GFN1-xTB (tight binding) predicts that O8Ti3Zr (C222) ((100) plane strained biaxially by -1.2%) has an average volume per atom of 10.7 A^3/atom. PBEsol+D3(BJ) gives AsGaInP (Cm) a computed energy gap of 0.36 eV. GGA-PBEsol predicts that SSeZn2 (P3m1) ((0001) plane strained biaxially by -0.8%) has a directional harmonic mean hole mass ⟨1/m_h*⟩⁻¹ of 0.333 m₀, an E_strained − E_unstrained of 1.353 meV atom⁻¹ and an avg. in-plane stress (+ = tension) of -1.160 GPa. PET-OMat-S (machine-learned potential) predicts that Mo2Ni9Ti (R3m) (-1% strain applied along the [0001] axis) has an average volume per atom of 11.8 A^3/atom. PBE+D3(BJ) gives cubic cesium lead trichloride (Pm-3m) (P = 2 GPa) an average electron effective mass of 0.24 m₀. GGA-PBEsol predicts that Al4CoRh2Ru (P4mm) ((001) plane strained biaxially by -0.75%) has a density of electronic states g(E) within roughly 0.2 eV on either side of the Fermi level of 0.294 states/eV per atom, an E_strained − E_unstrained of 1.759 meV atom⁻¹ and an avg. in-plane stress (+ = tension) of -2.956 GPa. SCAN predicts that B2 lithium chloride has an average volume per atom of 17.4 A^3/atom. In the lab, LiCl (Fm-3m) shows a volume of 17.00 Å³/atom (diffraction). TPSS predicts that CuPt-ordered As2GaIn has an average volume per atom of 26.3 A^3/atom.